Crystal  Symmetry  System  Method  Remark  Result  observed
Cd4SnGe3As8  I-4m2, tetragonal  -  r2SCAN meta-GGA  -  density ρ 5.493 g/cc; average distance from each atom to its closest neighbor 2.526 Å; unit cell dimension a 8.251 Å; c-axis lattice parameter 12.31 Å; average distance from Ge to its 4 nearest neighbors 2.494 Å; average distance from Sn to its 4 nearest neighbors 2.625 Å  -
AuAgCuIn3  C2/m  (110) surface, 4.7 Å film  r2SCAN meta-GGA  doubtful  density of states within about 0.2 eV of the Fermi energy 0.395 states/eV per atom  -
Sr2SbBr  -  (001) film, ~10 Å thick ({100} of the parent cubic lattice), outermost Sb replaced by Bi  WC  -  ionization energy 3.84 eV  -
TlZnCl3  C2/m  -  HSE06 hybrid DFT  -  theoretical lowest direct band-gap energy E_dir 5.235 eV  -
Mn3P (001)  Cmcm, orthorhombic  3.4 Å slab  r2SCAN meta-GGA  not the ground state  magnetic moment 2.95 μB per atom  -
TaNiPdAu  F222, orthorhombic  -  r2SCAN meta-GGA  -  density ρ 15.20 g/cc; average distance from each atom to its closest neighbor 2.755 Å; average distance from Pd to its 12 nearest neighbors 2.758 Å; average distance from Ni to its 12 nearest neighbors 2.758 Å  -
K2NiF4-type strontium orthotitanate  -  Ce_Sr, 1 of 10 replaced  GGA-PBEsol  -  theoretical largest spacing between adjacent energy levels near the Fermi level 2.389 eV; theoretical energy of the lowest unoccupied state relative to the highest occupied state 0.000 eV  undoped Sr2TiO4 (I4/mmm): band gap 3.5 eV (powder, UV-Vis against BaSO4)
CuSn2GaO4  C2/m  -  r2SCAN meta-GGA  -  cell volume per atom 14.0 Å³/atom  -
Sc4Sb3AsO12  R3m  -  HSE06 hybrid DFT  -  enthalpy of formation -2.45 eV atom⁻¹  -
Zr4InC2S  P-6m2, hexagonal  -  GGA-PBEsol  -  enthalpy of formation -1.15 eV atom⁻¹  -
TiIr6Rh  Fm-3m, cubic  Fe_Rh, 1 of 4 replaced  HISS  doubtful  net spin magnetic moment per cell 0.643 μ_B  -
Li2Ga2SeTe3  C2, monoclinic  -  GGA-PBEsol  -  bulk modulus K 32 GPa  -
HfAu5  C2/m, monoclinic  V_Au (q = 0) (site 2 of 3), 36-atom simulation cell  HSE06 hybrid DFT  -  density of states within about 0.4 eV of the Fermi energy 0.353 states/eV per atom  -
Ruddlesden-Popper barium orthostannate  I4/mmm, tetragonal  -  r²SCAN-L  -  theoretical energy band gap 3.15 eV  -
BeZn4S5  I-4m2, tetragonal  -  GGA-PBEsol  -  theoretical lowest direct band-gap energy E_dir 2.475 eV  -
LaTi2Rh2 (100)  I4/mmm, tetragonal  6.4 Å slab  r²SCAN+D3(BJ)-ATM+SOC  -  density of states within about 0.2 eV of the Fermi energy 1.315 states/eV per atom  -
Pb7Se4Te3  Immm, orthorhombic  H_i (q = 0), 28-atom supercell, referenced to the pure elements  r²SCAN+SOC  doubtful: it includes the strain energy of another functional's geometry  energy of formation 1.07 eV  -
RbTlS5  Cm  Te substituting for S (site 3 of 3), 1 in 20  HSE06 hybrid DFT  -  ΔE_sub 0.13 eV  -
La3Pt3Bi4  I-43d, cubic  Hf_La, doped with 16.7% hafnium  LAK  -  density of states within about 0.4 eV of the Fermi energy 0.679 states/eV per atom  -
U2Pt2In (100)  P4/mbm, tetragonal  11.5 Å slab  DFT-LDA  not the ground state; doubtful: it includes the strain energy of another functional's geometry  surface energy σ 2.00 J/m2  -
Pt5Ag6 (100)  C2/m, monoclinic  9.1 Å slab  PET-OMAD-S (machine-learned potential)  -  surface energy σ 1.67 J/m2  -
β-barium hexafluorozirconate  -  -  HSE06 hybrid DFT  -  unit cell dimension a 7.664 Å; lattice parameter b 11.39 Å; c-axis lattice parameter 5.543 Å; density ρ 4.702 g/cc; average distance from each atom to its closest neighbor 2.157 Å; average distance from Zr to its 8 nearest neighbors 2.134 Å  a = 7.681, b = 11.357, c = 5.511 Å (293 K, diffraction, on the paper's own axes)
Mo3WPt8  C2/m, monoclinic  -  PET-OMAD-S (machine-learned potential)  -  bulk modulus K 288 GPa  -
In8P5Sb3  Cm, monoclinic  Li_i (q = 0), 32-atom supercell, referenced to the pure elements  AM05  doubtful: it includes the strain energy of another functional's geometry  energy of formation -0.32 eV  -